## monoclinic Mo₄Mn₅CrCo₂ in No. 12
SevenNet-l3i5 (machine-learned potential) results
ΔHf: 0.00 eV/atom

## rhombohedral Ta₂W₃Mo₂ in No. 166
DFT-HSE06 results
ΔHf: -0.14 eV/atom

## monoclinic In₅BP₆ in No. 12
DFT-PBEsol results
ΔHf: 0.15 eV/atom

## tetragonal HfAu₈ in No. 139
DFT-r2SCAN results
ΔHf: -0.19 eV/atom

## CaMg2S3 in C2/c
DFT-r2SCAN results
ΔHf: -1.92 eV/atom

## tetragonal Ti₂Mo₂N₃ in No. 139
PET-OMat-S (machine-learned potential) results
ΔHf: -1.07 eV/atom

## Sb3Al2P3As2 in R3m
PET-OMAD-S (machine-learned potential) results
ΔHf: 0.02 eV/atom

## rhombohedral Al₇P₂AsSb₄ in No. 160
MS-PBEl results
remark: doubtful: it includes the strain energy of another functional's geometry
ΔHf: -0.31 eV/atom

## rhombohedral ordered Mg₀.₄Cd₀.₄Zn₀.₂Se in No. 160
DFT-r2SCAN results
ΔHf: -0.93 eV/atom

## orthorhombic Ti₈Co₃Cu in No. 21
DFT-r2SCAN results
ΔHf: -0.14 eV/atom

## hexagonal Zr₆AlSi in No. 187
optB88-vdW results
remark: doubtful: it includes the strain energy of another functional's geometry
ΔHf: -0.32 eV/atom

## monoclinic SnMgO₂ in No. 11
DFT-r2SCAN results
ΔHf: -2.01 eV/atom

## trigonal Ti₅Cu₃Co₂ in No. 156
DFT-PBEsol results
ΔHf: 0.11 eV/atom

## tetragonal Ti₈ZnC₄ in No. 87
DFT (LDA) results
remark: doubtful: it includes the strain energy of another functional's geometry
ΔHf: -0.69 eV/atom

## orthorhombic BaCaCdAs₂ in No. 36
DFT-PBEsol results
ΔHf: -0.99 eV/atom

## HfTiPd4 in P42/mmc
OFR2 results
remark: doubtful: it includes the strain energy of another functional's geometry
ΔHf: -0.72 eV/atom

## CsPtO6I in P312
MACE-MPA-0 (machine-learned potential) results
ΔHf: -0.87 eV/atom

## monoclinic CdSnSTe in No. 11
DFT-PBEsol results
ΔHf: -0.35 eV/atom

## cubic TaPt₂ in No. 227
DFT-HSE06 results
remark: doubtful: it includes the strain energy of another functional's geometry
ΔHf: -0.33 eV/atom

## Ni3AgCu2In2 in R3m
DFT-r2SCAN results
ΔHf: 0.04 eV/atom

## tetragonal Al₂Ir in No. 141
DFT-r2SCAN results
ΔHf: -0.63 eV/atom

## orthorhombic Sc₃Nb₃Rh₄In₆ in No. 38
DFT-r2SCAN results
ΔHf: -0.52 eV/atom

## Zr4CrC2N3 in I4mm
DFT-PBEsol results
remark: not the ground state
ΔHf: -1.23 eV/atom

## orthorhombic WCo₅PtAl in No. 38
rSCAN results
remark: doubtful: it includes the strain energy of another functional's geometry
ΔHf: -0.05 eV/atom

## AlB2-type chromium diboride
DFT-PBEsol results
ΔHf: -0.37 eV/atom
measured: formation enthalpy -119 kJ/mol (at 298 K, by solute-solvent drop calorimetry)

## rhombohedral Zr₃MoSe₆ in No. 148
DFT-PBEsol results
ΔHf: -1.15 eV/atom

## rhombohedral NaCdBr₃ in No. 148
DFT-PBEsol results
ΔHf: -1.25 eV/atom

## MgSnSSe in P63mc
rev-vdW-DF2 results
ΔHf: -0.85 eV/atom

## NbSn2Te3SSe2 in Cm
DFT-r2SCAN results
remark: doubtful: it includes the strain energy of another functional's geometry
ΔHf: -0.43 eV/atom

## cubic Ag₄SbBi in No. 216
TM results
ΔHf: 0.06 eV/atom

## rhombohedral Au₂BiSe in No. 166
PET-OMAD-S (machine-learned potential) results
ΔHf: 0.01 eV/atom

## CaCu5-type GdCo₅
DFT-PBEsol results
remark: not the ground state
ΔHf: -0.06 eV/atom